{"compound": "Sc2AsSb", "space_group": "R-3m", "system": "+1.5% biaxial strain in the (10-10) plane", "method": "r²SCAN", "volume [Å³/atom]": 23.4}
{"compound": "Sr2AgCd", "space_group": "P21/m", "method": "GGA-PBEsol", "volume [Å³/atom]": 32.0}
{"compound": "ZrTi₅AlSb₂", "space_group": "Amm2", "method": "GGA-PBEsol", "formation energy [eV/atom]": -0.42}
{"compound": "Cs2CdPbO4", "space_group": "P-1", "method": "r²SCAN", "volume [Å³/atom]": 18.1}
{"compound": "Hf₂Pt₂S₃Se₅", "space_group": "P3m1", "method": "MACE-MPA-0+D3(BJ) (machine-learned potential)", "volume [Å³/atom]": 21.5}
{"compound": "Ca₃HfSnO₇", "space_group": "I4mm", "method": "r²SCAN", "lattice constant a [Å]": 4.047, "lattice constant c [Å]": 19.97, "density [g/cm³]": 5.376, "mean distance to the nearest neighbour [Å]": 2.115}
{"compound": "germanium disulfide (GeS₂)", "space_group": "I4̄2d", "system": "+1.5% uniaxial strain along [001]", "method": "PET-OMat-S (machine-learned potential)", "volume [Å³/atom]": 25.5, "observed": "unstrained GeS2 (I-42d): volume = 22.88 Å³/atom (diffraction)"}
{"compound": "HgAsP", "space_group": "C2", "method": "DFT-LDA", "remark": "doubtful: it includes the strain energy of another functional's geometry", "formation energy [eV/atom]": 0.09}
{"compound": "Ca₂LaLuCu₂Se₆", "space_group": "Pm", "method": "revPBE0", "theoretical smallest direct gap [eV]": 2.165}
{"compound": "Ta₂NbGe₃C₆", "space_group": "P3m1", "method": "r²SCAN", "volume [Å³/atom]": 13.1}
{"compound": "Mo4SSe3Te4", "space_group": "Cm", "system": "at 8 GPa", "method": "PBE0@PBE", "theoretical smallest direct gap [eV]": 1.988}
{"compound": "Cd2Cu2PAs", "space_group": "P-6m2", "method": "DFT-LDA", "theoretical band gap [eV]": 0.00}
{"compound": "Ti₂CoPtSi₂", "space_group": "R3m", "method": "r²SCAN", "density of states within about 0.2 eV of the Fermi level [states/eV per atom]": 0.567}
{"compound": "α-strontium metasilicate", "system": "-1% biaxial strain in the (010) plane", "method": "r²SCAN", "volume [Å³/atom]": 14.8, "observed": "unstrained SrSiO3 (C2/c): volume = 14.92 Å³/atom (293 K, diffraction)"}
{"compound": "V4WIr5", "space_group": "P4/mmm", "method": "GGA-PBEsol", "formation energy [eV/atom]": -0.46}
{"compound": "paraelectric barium aluminate", "method": "mBJ", "electron effective mass [m_e]": 0.52}
{"compound": "BaSrGa₂H₁₀", "space_group": "Imm2", "method": "r²SCAN", "formation energy [eV/atom]": -0.30}
{"compound": "NbTaCu₂Al₄", "space_group": "C2", "method": "MACE-MPA-0 (machine-learned potential)", "bulk modulus [GPa]": 151}
{"compound": "Hf₃Ti₂Se₉Te", "space_group": "P3m1", "system": "-1.5% uniaxial strain along [11-20]", "method": "rev-vdW-DF2", "volume [Å³/atom]": 23.9}
{"compound": "YCo₂P₂", "space_group": "I4/mmm", "method": "RPA@PBEsol", "remark": "doubtful: it includes the strain energy of another functional's geometry", "formation energy [eV/atom]": -0.97}
{"compound": "WTaMoNi5", "space_group": "Cm", "method": "TM", "theoretical band gap [eV]": 0.00}
{"compound": "Al9Y3N2", "space_group": "P-3m1", "method": "SevenNet-l3i5 (machine-learned potential)", "formation energy [eV/atom]": -0.43}
{"compound": "double perovskite LiLa₂RuO₆", "system": "-2.4% biaxial strain in the (001) plane", "method": "r²SCAN", "magnetic moment [μB/atom]": 0.30}
{"compound": "copper molybdate (CuMoO₄)", "space_group": "P4/nbm", "method": "MS-PBEl", "reflectance at 589 nm [%]": 22.74, "refractive index at 589 nm": 2.722, "extinction coefficient at 589 nm": 0.489, "refractive index at 193 nm": 2.100, "extinction coefficient at 193 nm": 1.416}